First-principles data

Q: What does PBEsol+DMFT give for the (110) surface plane of cubic La₂CrGa₆ (Fm3̄m) (film 9.4 angstroms in thickness) (remark: not the ground state)?
A: The calculated electronic band gap is 0.0 eV.

Task: estimate the HSEsol result for monoclinic FeNiSe₄ (C2/m).
Answer: calculated electronic band gap 0.0 eV

Task: estimate the DFT (r2SCAN) result for tetragonal Mg₅In₂Ga (I4/mmm).
Answer: calculated electronic band gap 0.0 eV

Task: estimate the HISS+SOC result for the (110) surface plane of zincblende beryllium polonide (F4̄3m) (film 6.2 angstroms in thickness).
Answer: calculated electronic band gap 1.3 eV

Q: What does DD-PBE0 give for MgZnAl4O8 (Amm2)?
A: The calculated electronic band gap is 7.1 eV.

Q: What does evGW@r2SCAN give for triclinic ordered KYSiSe₀.₅S₃.₅ (P1)?
A: The calculated electronic band gap is 4.8 eV.

Task: estimate the hybrid DFT (HSE06) result for the (101̄1) surface plane of rhombohedral Ir₃Zn₂ (R3̄m) (film 7.1 angstroms in thickness).
Answer: calculated electronic band gap 0.0 eV

Q: What does hybrid DFT (HSE06) give for the (100) surface plane of tetragonal VRh₈ (I4/mmm) (film 8.0 angstroms in thickness)?
A: The calculated electronic band gap is 0.0 eV.

Q: What does hybrid DFT (HSE06) give for the (100) surface of CaZn3Ge2 (C2/m) (7.2 Å film)?
A: The calculated electronic band gap is 0.0 eV.

Task: estimate the hybrid DFT (HSE06) result for orthorhombic Lu₂ScHfN₄ (Cmmm).
Answer: calculated electronic band gap 0.0 eV

Task: estimate the DFT (PBEsol) result for the (100) surface of La3PtTe2 (I4/mmm) (8.9 Å film).
Answer: calculated electronic band gap 0.0 eV

Q: What does hybrid DFT (HSE06) give for monoclinic W₅Mo₄ (C2/m)?
A: The calculated electronic band gap is 0.0 eV.

Task: estimate the r2SCAN+D4 result for a 2D sheet of monoclinic AsP (P2₁/m) (1 monolayer).
Answer: calculated electronic band gap 1.8 eV
Experiment gives bulk AsP (alloy, Cmce) a band gap of 0.23 eV (FTIR absorption).

Q: What does HSEsol give for the (001) surface plane of orthorhombic SrCuSn₂ (Cmcm) (film 6.8 angstroms in thickness)?
A: The calculated electronic band gap is 0.0 eV.

Q: What does rev-vdW-DF2 give for RbLiTeCl6 (P312)?
A: The calculated electronic band gap is 3.1 eV.

Task: estimate the HISS result for rhombohedral MgPdF₆ (R3̄).
Answer: calculated electronic band gap 5.3 eV

Task: estimate the PBEsol+DMFT result for orthorhombic CaRuO₃ (calcium ruthenium trioxide) (Cmcm).
Answer: calculated electronic band gap 0.0 eV
Measurements on CaRuO3 (Pnma) find a band gap of 0 eV (a metal, no gap).

Task: estimate the HSE12 result for the (001) surface plane of orthorhombic In₂SnO₅ (Cmcm) (film 15.7 angstroms in thickness).
Answer: calculated electronic band gap 3.4 eV

Q: What does HISS give for hexagonal TiNbMo₂N₄ (P6̄m2)?
A: The calculated electronic band gap is 0.0 eV.

Task: estimate the HSE03 result for SnGe2SeTe2 (Cm).
Answer: calculated electronic band gap 0.4 eV

Task: estimate the HSEsol result for Sc3BiN (R-3m).
Answer: calculated electronic band gap 0.0 eV

Task: estimate the HSE12s result for a (0001)-oriented slab of Ni₂Sn₃ (thickness of about 12 Å, with substitution of the outermost Sn by In).
Answer: calculated electronic band gap 0.0 eV

Task: estimate the N12 result for monoclinic ordered CuGaSe₀.₅Te₁.₅ (Cm).
Answer: calculated electronic band gap 0.0 eV

Task: estimate the hybrid DFT (HSE06) result for a (001) film of CaCrO3 (about 8 Å thick, with Se for the outermost O) (remark: doubtful).
Answer: calculated electronic band gap 0.7 eV

Q: What does HISS give for the (101) surface plane of alpha″-Fe₈N (film 8.3 angstroms in thickness)?
A: The calculated electronic band gap is 0.0 eV.

Q: What does hybrid DFT (HSE06) give for the (110) surface plane of monoclinic Cu₇Al₃ (C2/m) (film 10.7 angstroms in thickness)?
A: The calculated electronic band gap is 0.0 eV.

Task: estimate the HISS result for the (110) surface of Co3Pt4Cu (P4/mmm) (7.6 Å film).
Answer: calculated electronic band gap 0.0 eV

Q: What does hybrid DFT (HSE06) give for the (001) surface plane of tetragonal Ni₄Al (I4/m) (film 3.5 angstroms in thickness)?
A: The calculated electronic band gap is 0.0 eV.

Task: estimate the hybrid DFT (HSE06) result for the (010) surface plane of monoclinic Sc₅GeS₅ (C2/m) (film 7.8 angstroms in thickness).
Answer: calculated electronic band gap 0.0 eV

Q: What does HSE06+D3(BJ) give for In2Al2Te5S (Cm)?
A: The calculated electronic band gap is 1.1 eV.

Task: estimate the hybrid DFT (HSE06) result for InGa3AsPSb2 (I212121).
Answer: calculated electronic band gap 0.6 eV

Q: What does hybrid DFT (HSE06) give for the (11-20) surface of Co2Pd2Ni (R3m) (3.9 Å film)?
A: The calculated electronic band gap is 0.0 eV.